Formula; Symmetry; Case; Functional; Remark; Result; experiment
La8GaAl7O24; #148; -; HSE06 hybrid DFT; -; "electronic dielectric constant 4.18; wavenumber of the lowest optical phonon at the Γ point 38 cm⁻¹; highest optical phonon frequency for q → 0 including the nonanalytic term 770 cm⁻¹"; -
AsTeS5; #1; -; r2SCAN+rVV10; -; "G-modulus 5 GPa; elastic modulus (E) 13 GPa"; -
MgPSe2S; #12; (001) face; r2SCAN+rVV10; -; surface energy σ 0.13 J m-2; -
BiCd2AlO6; #146; -; r2SCAN meta-GGA; -; "density 7.44 g/cm3; signed distance to the hull of all other phases (positive above) 12 meV/atom; cohesive energy 4.17 eV atom⁻¹"; -
CuI3; P-1; -; r2SCAN+rVV10; -; bulk elastic modulus 17 GPa; -
Bi2Sn3Se6; #166; -; HSE06 hybrid DFT; -; calculated electronic band gap 0.43 eV; -
Sn2Te5; #12; (100) face; r2SCAN meta-GGA; -; surface energy σ 0.08 J m-2; -
orthorhombic RhGe; -; (011) face; RPBE; on (011), next to Rh; "activation barrier E_a for dissociating gaseous H2 on the surface, calculated with the RPBE functional 0.269 eV; E_TS for H2 dissociation in RPBE 0.27 eV; RPBE energy of H2 fragments coadsorbed on neighboring sites 0.21 eV"; -
In2S3; #109; -; r2SCAN+rVV10; -; bulk elastic modulus 21 GPa; In2S3 (I41/amd): bulk modulus = 57 GPa (powder, 300 K, synchrotron X-ray diffraction in a diamond anvil cell)
Y2FeAl4Ge2; #139; -; r2SCAN meta-GGA; -; magnetic moment per atom 0.00 μB/atom; -
Ca2Mg7; #166; (11-29) face; r2SCAN meta-GGA; -; surface energy σ 0.72 J m-2; -
In26GaP27; F-43m; -; r2SCAN+rVV10; -; bulk elastic modulus 71 GPa; -
Ti6Ni16Ge7; #225; -; DFT-LDA; -; "G-modulus 93 GPa; elastic modulus (E) 245 GPa"; -
NaCu11(PO4)4; #8; spin-paired calculation; r2SCANh; -; calculated electronic band gap 1.77 eV; -
YAl2Ge2; #164; (10-12) face; r2SCAN meta-GGA; -; non-dissociative CH4 adsorption energy with the r2SCAN functional -0.22 eV; -
Na2ZnSiS4; I-4; -; r2SCAN meta-GGA; -; volume per atom 22.0 Å³ per atom; -